First-principles data

| Compound | Symmetry | System | expt. | Method | Remark | Result |
|---|---|---|---|---|---|---|
| Ni3Ag3Al2 | Pmm2, #25 | point defect Cd_{Al} (site 1 of 2), doped with 25% cadmium | - | LDA | - | DOS near EF (about ±0.4 eV) 0.610 states/eV per atom |
| GaAlP2 | R3m, #160 | point defect C_{P} (next to 1 Al and 3 Ga), sublattice concentration 1/14 | - | PBEsol | - | substitutional energy 2.8 eV |
| 2H-WSSe | P63mc, #186 | sheet, 2L | - | PBE+D3(BJ) | - | mean nearest-neighbor separation 2.454 Å; height difference Δz between the highest and lowest atoms 9.511 Å; mean interlayer distance 6.247 Å |
| Ag3Cu3Sn2 | Pmm2 | neutral Sn vacancy (site 1 of 2), under -0.75% of biaxial strain in the (100) plane (on the ordered crystal's own axes), 32-atom cell | - | LDA | - | average outward displacement of the defect's nearest neighbors -0.041 Å; maximum atomic displacement in the host lattice 0.352 Å |
| Ba3Zr2O7 | I4/mmm | - | - | HSEsol | - | calculated maximum bandgap in the neighbourhood of the Fermi energy 4.608 eV; calculated gap between the highest occupied and lowest unoccupied levels 4.608 eV |
| SrAg5 | P6/mmm, #191 | - | volume = 21.47 Å³/atom (diffraction) | PBE | - | atomic volume 22 Å^3/atom |
| stishovite (SiO2) | - | (110)-oriented surface, d_slab = 15.0 Å | SiO2 (phase not stated): mean surface energy = 0.287 J/m² | PET-MAD-S 1.6 (machine-learned potential) | - | E_surf 1.4 J/m² |
| HgCdS2 | P63mc, #186 | (10-10)-oriented surface, d_slab = 3.6 Å | - | PBEsol | - | ionization potential 5.6 eV |
| CaC2-II | C2/c | (010) surface, 6.1 Å film | - | LDA | - | calculated direct band gap 1.672 eV |
| CuAlTe2 | I-42d, #122 | (110)-oriented surface, d_slab = 8.6 Å | - | PBE | - | ionization potential 5.0 eV |
| Ti | Fm-3m, #225 | (001)-oriented surface, d_slab = 18.3 Å | Ti (P63/mmc): work function = 4.1 eV (photoelectric) | r2SCAN | - | vacuum work function 4.0 eV |
| orthorhombic Cu2GeSe3 | Imm2 | (100) surface, 6.0 Å film | - | MACE-MPA-0 (machine-learned potential) | - | E_surf 0.3 J/m² |
| Si2CGe | R3m, #160 | point defect C_{Ge}^×, periodic cell with 28 atoms | - | LDA | - | DOS near EF (about ±0.4 eV) 0.149 states/eV per atom |
| SnGe | P-3m1 | Sb substituting for Ge, 1 in 18 | - | rVV10 | - | DOS near EF (about ±0.4 eV) 0.261 states/eV per atom |
| In5P3As2 | Cm, #8 | point defect V_{P}^× (site 2 of 2), periodic cell with 30 atoms | - | HSE06 | - | calculated gap between the highest occupied and lowest unoccupied levels 0.000 eV |
| Ge4AsS2Cl | Pm | - | - | LDA | - | calculated energy gap 0.2 eV |
| scacchite (MnCl2) | R-3m, #166 | - | - | HSEsol | not the ground state | magnetic moment 1.7 μB per atom |
| Al3P2As | P3m1, #156 | point defect Al_{P}^× (site 2 of 2), in-plane biaxial strain of -1.2%, (0001) orientation (pseudocubic {111}), 24-atom simulation cell, elemental phases as reference | - | PBE | doubtful: it includes the strain energy of another functional's geometry | defect formation enthalpy ΔHf 4.0 eV |
| W6C5 | C2/m, #12 | (110)-oriented surface, d_slab = 13.1 Å | - | LDA | - | vacuum work function 4.6 eV |
| ZrTiO4 | I41/a | - | ZrTiO4 (orthorhombic alpha-PbO2 type, disordered, Pbcn): formation enthalpy = -2015 kJ/mol (powder, 298 K, oxide-melt solution calorimetry with tabulated oxide enthalpies) | PBE | - | formation energy -3.2 eV/atom |
| Al2SeS | P-6m2, #187 | point defect Se_{S}^×, pure-element reservoirs, 32-atom supercell | - | PBE+D3(BJ) | - | defect formation enthalpy ΔHf 0.5 eV |
| Li4CdP2 | R-3m | (11-20) surface, 10.9 Å film | - | PBE | - | electron affinity 3.4 eV |
| TaNbP2 | Pc | - | - | PBEsol | doubtful: it includes the strain energy of another functional's geometry | mixing energy relative to NbP and TaP in the I41md structure -1.551 meV per atom |
| Cd3ZnSe4 | P3m1, #156 | point defect As_{Se} (site 1 of 4), doped with 25% arsenic | - | PBEsol | - | calculated gap between the highest occupied and lowest unoccupied levels 0.000 eV |
| SnHfO3 | R-3, #148 | sheet, 2L | - | HSE06@PBE | - | calculated direct band gap 4.374 eV |
| Sc3Al | - | (111) film, about 10 Å thick, with magnesium in place of the outermost scandium | - | PBE | - | calculated energy gap 0.0 eV |
| TiNbGe2Si2 | C2, #5 | (100)-oriented surface, d_slab = 8.5 Å | - | revPBE | - | calculated energy gap 0.0 eV |
| wurtzite AlN | P63mc | neutral Al interstitial, under +1% of biaxial strain in the (0001) plane, 36-atom cell, Al-rich | - | r2SCAN+D3(BJ) | doubtful: it includes the strain energy of another functional's geometry | defect formation enthalpy ΔHf 10.3 eV |
| InGa2Al2As5 | I-4m2, #119 | (100)-oriented surface, d_slab = 4.1 Å | - | PBEsol | - | electron affinity 3.8 eV |
| hcp Fe | P63/mmc | - | Fe (α (bcc), Im-3m): density = 7.86 g/cm³ | PBEsol | doubtful | cell length a 2.428 Å; unit-cell edge length c 3.838 Å; crystal density 9.462 g/cm³; mean nearest-neighbor separation 2.377 Å; mean nearest-neighbour (NN) distance of iron for a coordination number of 12 2.403 Å |
| CdZn5S6 | P3m1, #156 | point defect Li_{i}^×, pure-element reservoirs, 36-atom supercell | - | PBE | - | defect formation enthalpy ΔHf 0.6 eV |
| MgSiO3 | Imm2, #44 | point defect Al_{Si} (site 1 of 2), sublattice concentration 1/6 | - | PBE | - | substitutional energy 1.1 eV |